Calculated properties

revM06 predicts that monoclinic LaAuSe$_2$ (#7) has a calculated band gap of 3.94 eV.

r2SCAN gives triclinic C$_{18}$H$_{16}$Cl$_2$N$_4$Pd (#2) (under 0.5 GPa pressure) a calculated band gap of 2.78 eV.

HSE06 gives Ir a calculated band gap of 0.00 eV. Measurements on it find a band gap of 0 eV (a metal, no gap).

PBEsol predicts that LaCuGe (P63/mmc) (on the lattice of YbCuGe) has a calculated band gap of 0.00 eV.

HSE06 predicts that wurtzite-derived beta-CuGaO$_2$ has a calculated band gap of 1.08 eV. Experiment gives it an optical gap of 1.47 eV (at an unstated temperature, by diffuse reflectance, on a powder).

HSE06 predicts that monoclinic In$_6$CN$_2$ (#12) (fixed Sc$_6$CN$_2$ cell) has a calculated band gap of 0.00 eV.

HSE06 gives tetragonal Rb$_2$MgBr$_2$Cl$_2$ (#139) (fixed Cs$_2$MgBr$_2$Cl$_2$ cell) a calculated band gap of 5.24 eV.

HSE06 gives hexagonal Ir$_2$B$_3$ (#194) a calculated band gap of 0.00 eV.

r2SCAN+SOC predicts that TiMoSi2C4 (P3m1) has a calculated band gap of 0.00 eV.

HSE06 gives monoclinic In$_4$GaSb$_2$As$_3$ (#8) (-0.5% equibiaxial strain in (100)) a calculated band gap of 0.21 eV.

AM05 predicts that monoclinic CuGeF$_4$ (#15) (under 9 GPa pressure) has a calculated band gap of 0.00 eV.

PBEsol gives PbGeSi4N8 (Pm) a calculated band gap of 1.58 eV.

HSE06 predicts that tetragonal Sm$_4$SbSe$_3$ (#139) (-1% equibiaxial strain in (001)) has a calculated band gap of 0.00 eV.

GW (G0W0 from r2SCAN) predicts that AgGaS2 (R-3m) (+0.75% shear strain between [11-20] and [1-100]) has a calculated band gap of 1.82 eV. Measurements on unstrained AgGaS2 (I-42d) find a band gap of 2.56 eV.

LDA gives monoclinic C$_6$HBr$_2$N$_3$O$_6$ (#5) a calculated band gap of 2.37 eV.

r2SCAN predicts that BaSrIrO4 (Cmcm) has a calculated band gap of 0.00 eV.